Calculated properties

With DFT-r2SCAN, we obtain for a neutral Pd-on-Rh antisite in RhPd2In4 (I4/mmm) (28-atom cell) a mean radial displacement of the defect's first coordination shell (positive outward) of 0.024 Å and a maximum host-atom displacement Δr_max of 0.026 Å. With DFT-PBEsol, we obtain for La3NiInS7 (P63) (remark: not the ground state) a formation energy from the elements of -1.56 eV atom⁻¹. Calculations on the (110) surface of HfZr4Ag (P4/mmm) (4.4 Å film) with DFT-r2SCAN yield a work function φ of 3.88 eV. With DFT (LDA), we obtain for the (110) face of tetragonal Ti₄AuIn₃ (P4/mmm) (8.3 Å thick) a work function φ of 4.05 eV. With MGGAC, we obtain for trigonal RhTeBr (P3m1) a directionally averaged hole effective mass (harmonic mean) of 1.748 m₀. With DFT (LDA), we obtain for La8Al2Ge (C2/m) a DOS near EF (about ±0.4 eV) of 1.081 states/eV per atom. Calculations on monoclinic Cu₂AlGaTe₄ (C2) with DFT-PBEsol yield a computed electronic band gap of 0.66 eV. In experiments on Cu2AlGaTe4 (alloy, I-42d), the band gap is 1.45 eV (nanostructure). With DFT-r2SCAN, we obtain for the (010) face of orthorhombic RuSb (Pnma) (9.5 Å thick) a γ_surf of 1.59 J/m^2. With BEEF-vdW, we obtain for a neutral strontium vacancy defect in tetragonal Sr₂Ag₅Ga₃ (P4̄m2) (30-atom supercell) a DOS near EF (about ±0.4 eV) of 0.359 states/eV per atom. Calculations on cubic CoPt₃ (Pm3̄m) with HSE12s yield a DOS near EF (about ±0.4 eV) of 0.518 states/eV per atom, a spin polarization near EF of -7.23 % and a largest on-site spin moment of 2.662 μ_B. Experiment gives it an ordered moment of 1.64 μB (L1_2 ordered, for Co, bulk, chemically ordered, polarized neutron scattering). With DFT-PBEsol, we obtain for carbon-site boron (next to 6 Zr) in trigonal ZrTaCSn (P3̄m1) (1-in-8 replacement) (remark: doubtful) an energy of substitution of 0.88 eV. Calculations on a neutral palladium vacancy defect in trigonal ZrPdTe₄ (P3̄m1) (24-atom supercell) with r2SCAN+rVV10 yield a mean radial displacement of the defect's first coordination shell (positive outward) of -0.188 Å and a maximum host-atom displacement Δr_max of 0.371 Å. Calculations on a slab model of the (110) surface of MgSc₃Pd₂ (about 12 Å thick, with lithium in place of the outermost magnesium) with DFT-r2SCAN yield a DOS near EF (about ±0.2 eV) of 0.832 states/eV per atom. Calculations on the (100) surface of BaCrO4 (Pnma) (4.5 Å film) with HSEsol yield a computed lowest direct band-gap energy E_dir of 4.581 eV. Measurements on bulk BaCrO4 (Pnma) find a band gap of 2.63 eV (powder, UV-visible diffuse reflectance). Calculations on the (110) face of orthorhombic YZr₂Ga (Cmcm) (12.5 Å thick) with DFT-PBEsol yield a work function φ of 3.21 eV. Calculations on a freestanding sheet of orthorhombic LiZnCl₃ (Cmc2₁) (3L) with DFT (LDA) yield an effective mass of electrons of 0.42 m₀. Calculations on tetragonal MgZnGeSiAs₄ (I4̄) with DFT-HSE06 yield a directionally averaged hole effective mass (harmonic mean) of 0.223 m₀ and an alloy formation enthalpy from the I4̄ parent compounds Zn₂GeSiAs₄ and Mg₂GeSiAs₄ of 11.87 meV/atom. With MACE-MPA-0 (machine-learned potential), we obtain for nickel-site platinum in rhombohedral SrNiCuZn (R3m) (1-in-8 replacement) an energy of substitution of -1.22 eV. Calculations on tetragonal Ba₃LaO₄ (I4/mmm) with N12 (remark: doubtful: it includes the strain energy of another functional's geometry) yield a formation energy from the elements of -2.52 eV atom⁻¹. Calculations on the (110) face of tetragonal ordered MgZr₀.₅Ti₀.₅ (P4mm) (8.4 Å thick) with DFT (LDA) yield a DOS near EF (about ±0.2 eV) of 1.199 states/eV per atom. With MACE-MPA-0 (machine-learned potential), we obtain for the (001) surface of Ti2TaW2Mo4 (C2/m) (20.1 Å film) a γ_surf of 2.67 J/m^2. With DFT-r2SCAN, we obtain for a neutral Sc vacancy (next to 2 Ge, 3 Se and 1 Te) in Sc4GeTeSe2 (P2/m) (32-atom cell) a mean radial displacement of the defect's first coordination shell (positive outward) of 0.009 Å and a maximum host-atom displacement Δr_max of 0.148 Å. With DFT-PBEsol, we obtain for the (001) face of monoclinic PtAgO₂ (P2/m) (14.0 Å thick) a γ_surf of 0.60 J/m^2. With optB88-vdW, we obtain for a neutral selenium vacancy defect (site 1 of 4) in monoclinic In₅Ga₃Te₄Se₄ (Cm) (48-atom supercell, elemental reference states) (remark: doubtful: it includes the strain energy of another functional's geometry) an E_f of 1.96 eV.